First-principles data

| crystal | space group | case | functional | remark | result | lab value |
|---|---|---|---|---|---|---|
| K₂BaSi₄ | Ima2 | - | DFT-PBE | - | lattice constant a 10.04 Å; lattice constant b 19.20 Å; lattice constant c 8.971 Å | - |
| In₂GaSb₃(112̄0) surface | P3m1 | 9.0 Å thick film | DFT-PBEsol | - | electron affinity 3.96 eV | - |
| Ru3Al | Immm | (010) surface, 6.5 Å film | DFT-PBEsol | - | surface energy 2.33 J/m² | - |
| AlIn₂GaAs₂P₂ | Cmm2 | - | GW (G0W0 from PBE) | - | calculated band gap 1.28 eV | - |
| titanium orthosilicate(100) surface | Pmn2₁ | 8.5 Å thick film | DFT-PBE | - | surface energy 1.26 J/m² | - |
| HfMoS₃Te | P3m1 | neutral S vacancy (site 3 of 3), 24-atom supercell | rev-vdW-DF2 | - | mean outward shift of the defect site's first shell of neighbours 0.021 Å; largest shift of a host atom 0.113 Å | - |
| rock-salt lutetium monoselenide | Fm3̄m | - | PET-OMAD-S (machine-learned potential) | - | volume 22.0 Å³ per atom | volume = 21.67 Å³/atom (diffraction) |
| W4MoN5 | P-6m2 | neutral N vacancy (site 2 of 3), 40-atom cell, from the pure elements | DFT-PBE | - | formation energy -0.58 eV | - |
| NbW₃S₈ | Pmm2 | neutral W vacancy (site 3 of 3), 24-atom supercell | GFN1-xTB (tight binding) | doubtful: this method may have relaxed the cell to another structure than the given one | density of states within about 0.4 eV of the Fermi level 0.526 states/eV per atom | - |
| CoNiCd₂Sb₈ | P1̄ | - | DFT-PBE | - | density of states within about 0.4 eV of the Fermi level 0.616 states/eV per atom; energy of mixing from NiCdSb4 and CoCdSb4 in the P21/c structure 0.150 meV/atom | - |
| In2TeSe | R3m | sheet, 1 layer | PBE+D4 | doubtful: it includes the strain energy of another functional's geometry | formation energy -0.28 eV per atom | - |
| InGa2Al3AsP5 | Cm | - | PET-OMat-S (machine-learned potential) | - | volume 22.2 Å³ per atom | - |
| Ge7Si | Pmn21 | Sb substituting for Si, 1 in 4 | DFT-PBEsol | - | substitution energy 0.60 eV | - |
| Li2CrO3 | C2/c | (001) surface, 9.3 Å film | PBE+U | - | largest spin moment on one atom 2.102 μB | - |
| ScInSi₂O₇ | C2 | neutral O vacancy (site 3 of 4), 33-atom supercell | HSEsol | - | calculated widest gap near the Fermi level 4.357 eV; calculated gap between filled and empty levels 4.357 eV | - |
| MnP-type palladium monosilicide(100) surface | - | 11.2 Å thick film | DFT-PBEsol | doubtful: it includes the strain energy of another functional's geometry | surface energy 1.80 J/m² | - |
| RbGaSeTe | Fmmm | - | MACE-MPA-0 (machine-learned potential) | - | volume 33.6 Å³ per atom | - |
| Zn2STe | R3m | (11-20) surface, 4.0 Å film | DFT-PBEsol | - | electron affinity 3.08 eV | - |
| PtNi₃ | C2/c | - | RPBE | - | density of states within about 0.2 eV of the Fermi level 1.571 states/eV per atom; spin polarisation near the Fermi level -74.17 %; largest spin moment on one atom 0.715 μB | - |
| CoNiCu(100) surface | I4mm | 4.9 Å thick film | DFT-PBEsol | - | density of states within about 0.2 eV of the Fermi level 1.303 states/eV per atom; spin polarisation near the Fermi level -69.95 %; largest spin moment on one atom 1.852 μB | - |
| MoRuP | P6̄2m | - | DFT-PBE | - | volume 13.7 Å³ per atom | - |
| In₄N₃P | Pmm2 | substitutional Hg on the In site (next to 4 N), 6.25% Hg-doped | r2SCAN+D4 | - | calculated gap between filled and empty levels 0.000 eV | - |
| Ac₄O₄BrCl₃ | I4mm | - | DFT-PBEsol | - | volume 21.2 Å³ per atom | - |
| tetragonal strontium molybdate(001) surface | - | 9.1 Å thick film | DFT-PBE | - | surface energy 0.38 J/m² | - |